Simulation summary

Compound & Symmetry & experiment & Theory & Volume [Å³/atom] \\
\hline
Sr$_{2}$CaZnSn$_{2}$ & Pmc2$_{1}$, orthorhombic & - & HSE06 hybrid DFT & 30.9 \\
CsNaIn$_{2}$Te$_{4}$ & I422, tetragonal & - & r2SCAN+rVV10 & 35.5 \\
FeTeI & Pmmn, orthorhombic & - & r2SCAN+rVV10 & 29.7 \\
LuCr$_{2}$VS$_{6}$ & R-3, rhombohedral & - & r2SCAN+rVV10 & 19.0 \\
FrRbAl$_{2}$F$_{8}$ & P4/mmm, tetragonal & - & r2SCAN meta-GGA & 14.9 \\
Mn$_{2}$Pd$_{3}$As & P-3m1, trigonal & - & r2SCAN meta-GGA & 15.2 \\
Mn2CoCuSb2 & P4/nmm & - & r2SCAN meta-GGA & 17.4 \\
α-tungsten semicarbide & P-3m1, trigonal & - & r2SCAN+rVV10 & 12.4 \\
RhMoF$_{6}$ & R-3, rhombohedral & - & r2SCAN+U & 12.8 \\
CsBi$_{2}$CuS$_{4}$ & Cmc2$_{1}$, orthorhombic & volume 26.35 Å³/atom (diffraction) & GGA-PBE & 27.6 \\
Pd$_{3}$Ga & Pm-3m, cubic & - & GGA-PBE & 15.1 \\
Bi$_{2}$ZnO$_{6}$ & P4$_{2}$/mnm, tetragonal & - & r2SCAN+rVV10 & 12.7 \\